DFT results

RPBE run on B2 ScCu in Pm-3m finished: mean atomic volume = 17.9 Å^3/atom [experimental value: volume 17.26 Å³/atom (diffraction)]
optB88-vdW run on tetragonal tungsten tetrachloride oxide in I4 finished: theoretical bandgap = 1.81 eV
revPBE+D3 run on perovskite YFO (remark: in its own antiferromagnetic order) finished: magnetic moment per atom = 0.00 Bohr magnetons per atom
CAM-B3LYP run on orthorhombic EuGa2Se4 in Fddd, on the r2SCAN+rVV10 structure finished: theoretical bandgap = 5.02 eV
r2SCAN+rVV10 run on rhombohedral NaInSe2 in R-3m finished: lattice parameter a = 3.978 angstrom, c-axis lattice parameter = 20.718 angstrom [experimental value: a = 3.972, c = 20.89 Å (powder, X-ray diffraction)]
optB86b-vdW run on monoclinic Sm2Mn3Sb4S12 in C2/m (remark: in its own antiferromagnetic order; 4f moments left out) finished: magnetic moment per atom = 0.00 Bohr magnetons per atom
BLYP run on BIBO (BIBO) (remark: it relaxed far from the starting structure) finished: lattice parameter a = 6.872 angstrom, cell length b = 5.731 angstrom, c-axis lattice parameter = 6.802 angstrom, angle between the a and c axes = 104.26 ° [experimental value: a = 7.12, b = 4.995, c = 6.508 Å (four-circle X-ray diffraction, on the paper's own axes)]
r2SCAN+rVV10 run on Cs2ZnGe3Te8 in P212121 finished: E_coh = 3.02 eV atom⁻¹
DFT-r2SCAN run on Sr in Fm-3m finished: E_coh = 1.80 eV atom⁻¹ [experimental value: cohesive energy 164 kJ/mol (0 K)]
G0W0@r2SCAN run on defect chalcopyrite cadmium gallium sulfide in I-4, on the r2SCAN structure finished: theoretical Eg (direct) = 3.74 eV [experimental value: smallest direct gap 3.44 eV (optical absorption)]
DFT-HSE06 run on cubic cerium hexaboride in Pm-3m finished: mean atomic volume = 10.0 Å^3/atom [experimental value: volume 10.11 Å³/atom (100 K, diffraction)]
RPBE run on tetragonal cadmium telluromolybdate in P-421m (remark: it relaxed far from the starting structure) finished: mean atomic volume = 17.3 Å^3/atom [experimental value: volume 14.05 Å³/atom (diffraction)]